{"formula": "tungsten zirconium titanium silicide WZrTi₂Si₈", "sg": "Amm2", "xc": "LDA", "remark": "doubtful: it includes the strain energy of another functional's geometry", "formation enthalpy [eV atom⁻¹]": -0.52}
{"formula": "gallium aluminum arsenide Ga₅AlAs₆", "sg": "R3", "case": "+1.2% equibiaxial strain in (0001)", "xc": "PBE", "strain energy per atom [meV atom⁻¹]": 3.113, "mean in-plane stress (negative in compression) [GPa]": 1.723}
{"formula": "TlNaTiF6", "sg": "F-43m", "xc": "PBEsol", "remark": "doubtful", "reciprocal of the direction-averaged inverse hole effective mass [m_e]": 1.948}
{"formula": "Cs₂AgSbCl₆ double perovskite", "sg": "Fm3̄m", "case": "+5.4% shear deformation between [110] and [001]", "xc": "HSE06@PBE", "calculated band gap [eV]": 2.12}
{"formula": "ordered Cd₀.₅Zn₀.₅Te", "sg": "P3m1", "xc": "GLLB-SC", "calculated band gap [eV]": 1.47}
{"formula": "PbMg₃Se₂Te₂", "sg": "Pm", "xc": "SevenNet-l3i5 (machine-learned potential)", "lowest optical phonon frequency at Γ (imaginary shown as negative) [cm⁻¹]": 15.25}
{"formula": "Li2TaNbO6", "sg": "P4/m", "xc": "PBE", "electron effective mass m* [m_e]": 0.45}
{"formula": "lanthanum yttrium aluminum oxide La₂YAl₃O₉", "sg": "P3̄m1", "case": "+1.6% strain applied along the [112̄0] axis", "xc": "PBE0@PBE", "calculated min. direct gap [eV]": 5.845}
{"formula": "nickel aluminum silicide Ni₇Al₂Si₂", "sg": "P6̄m2", "xc": "MACE-MPA-0 (machine-learned potential)", "atomic volume [A^3/atom]": 12.0}
{"formula": "ordered HgS₀.₅Se₀.₅", "sg": "Cm", "xc": "PET-OMAD-S (machine-learned potential)", "atomic volume [A^3/atom]": 27.0}
{"formula": "platinum iridium nickel silicide PtIrNi₂Si₄", "sg": "Pm", "xc": "PBEsol", "remark": "doubtful: it includes the strain energy of another functional's geometry", "formation enthalpy [eV atom⁻¹]": -0.66}
{"formula": "ordered ZrAs₁.₂₅P₀.₇₅", "sg": "Pm", "xc": "LDA", "atomic volume [A^3/atom]": 17.5}
{"formula": "PbZn3Se2Te2", "sg": "Cm", "case": "-1.2% biaxial strain in the (010) plane", "xc": "PBEsol", "strain energy per atom [meV atom⁻¹]": 1.766, "mean in-plane stress (negative in compression) [GPa]": -0.778}
{"formula": "In₄Sb₃Bi", "sg": "Pmm2", "case": "+3% shear deformation between [010] and [001]", "xc": "PBEsol", "mean distance to the closest neighbouring atom [Å]": 2.830, "d_min(Sb–first shell) [Å]": 2.813, "largest Sb–ligand distance in the first coordination shell [Å]": 2.848}
{"formula": "B6PSb5", "sg": "P3m1", "xc": "PET-OMat-S (machine-learned potential)", "B0 [GPa]": 105}
{"formula": "C54 TiSi₂", "sg": "Fddd", "case": "(001)-plane biaxial strain: +2%, cell clamped out of plane", "experimental value": "unstrained TiSi2 (Fddd): band gap 0 eV (a metal, no gap)", "xc": "PBE", "calculated band gap [eV]": 0.00}
{"formula": "Au-Cu-Sn compound AuCu₂Sn", "sg": "Pmmn", "case": "+2.25% shear deformation between [001] and [010]", "xc": "r²SCAN", "calculated band gap [eV]": 0.00}
{"formula": "Pt3Pd5", "sg": "Cmm2", "xc": "PBE", "near-Fermi-level density of states (DOS, window half-width ≈ 0.2 eV) [states/eV per atom]": 1.932}
{"formula": "Tl₂Na₂PBr", "sg": "P4mm", "xc": "PBE", "remark": "doubtful", "orientationally averaged electronic relative permittivity εr,∞": 13.36, "orientationally averaged refractive index in the long-wavelength limit": 3.655}
{"formula": "beryllium fluoride BeF₂", "sg": "P6₂22", "xc": "r²SCAN", "total-energy difference E − E_P3121 [meV atom⁻¹]": 12.67}
{"formula": "Ca2Zr2Se3Te3", "sg": "Amm2", "xc": "PET-OMat-S (machine-learned potential)", "remark": "without LO-TO splitting", "highest Γ-point phonon frequency [cm⁻¹]": 264}
{"formula": "ordered BaZr₀.₅Ti₀.₅O₃", "sg": "Amm2", "xc": "PBE", "ρ [g/cm3]": 5.890, "mean distance to the closest neighbouring atom [Å]": 2.137, "lattice constant a [Å]": 8.151, "length of lattice vector b [Å]": 5.916, "c-axis length [Å]": 5.961, "mean bond length between the Ba site and its 5 nearest neighbours [Å]": 2.873}
{"formula": "PbSnBi2", "sg": "P3m1", "case": "+1.5% biaxial strain in the (0001) plane, other dimensions held", "xc": "PW91", "remark": "doubtful", "mean Fermi velocity ⟨vF⟩ [10⁵ m/s]": 5.464}
{"formula": "GeSi₃C₃Sn", "sg": "Pmm2", "case": "+3% strain applied along the [100] axis", "xc": "TPSS", "near-Fermi-level density of states (DOS, window half-width ≈ 0.2 eV) [states/eV per atom]": 0.144}